{"formula": "ordered AgGaTe1.5Se0.5", "sg": "C2", "xc": "HSEsol, of the electrons alone, at long wavelengths", "Δn": 0.016, "n": 2.930}
{"formula": "ZnInPS", "sg": "R3m", "xc": "r2SCAN meta-GGA", "ρ_calc [g/cm3]": 4.40, "energy above the lowest-energy combination of other phases [meV/atom]": 67, "crystal binding energy relative to isolated atoms [eV/atom]": 3.17}
{"formula": "AgCd2AlS4", "sg": "I-4", "xc": "r2SCAN meta-GGA", "ρ_calc [g/cm3]": 4.36, "energy above the lowest-energy combination of other phases [meV/atom]": 10, "crystal binding energy relative to isolated atoms [eV/atom]": 3.40}
{"formula": "CaFe4Al8", "sg": "I4/mmm", "xc": "r2SCAN+DMFT at 600 K with a fixed double counting", "sensitivity of the electrical resistivity to a factor-of-ten decrease in the assumed scattering rate [%]": 33, "paramagnetic-state electron thermal conductivity at 600 K from dynamical mean-field theory [W/m-K]": 16.8}
{"formula": "Ag2GaAlTe4", "sg": "I-4", "xc": "HSE06 hybrid DFT", "lattice thermal conductivity along the most conductive direction at 300 K from the Boltzmann transport equation with HSE06 [W/m-K]": 2.03}
{"formula": "andalusite (Al2SiO5)", "xc": "r2SCAN meta-GGA", "lattice contribution to the thermal conductivity along a at 300 K (Boltzmann transport, r2SCAN functional) [W/m-K]": 7.53, "b-axis κl at T = 300 K obtained by solving the BTE with the r²SCAN functional [W/m-K]": 12.96, "lattice contribution to the c-axis thermal conductivity at 300 K from Boltzmann transport theory at the r2SCAN level [W/m-K]": 14.72, "phonon mean-free-path at a normalised accumulated thermal conductivity of 0.5 at 300 K (Peierls–Boltzmann equation, r²SCAN) [nm]": 49.3, "κL (avg., isotopically pure, 300 K, r2SCAN-BTE) [W/m-K]": 11.79, "four-phonon (4ph) share of scattering among the phonons responsible for heat transport at 300 K from the Peierls–Boltzmann equation in r2SCAN [%]": 7.1, "measured": "thermal conductivity 7.58 W/(m K) (andalusite, 293 K), thermal conductivity 6.57 W/(m K) (polycrystal, 303 K, steady-state)"}
{"formula": "Er3TlS", "sg": "Pnma", "case": "(111) facet", "xc": "r2SCAN meta-GGA", "WF [eV]": 3.0}
{"formula": "In7Pb2", "sg": "P-31m", "case": "gap: HSE06", "xc": "r2SCAN, with independent particles", "absorber thickness for OD = 3 at λ = 193 nm [nm]": 69, "film refractive index at 193 nm": 0.16, "extinction coefficient κ of the film at a wavelength of 193 nm": 1.78}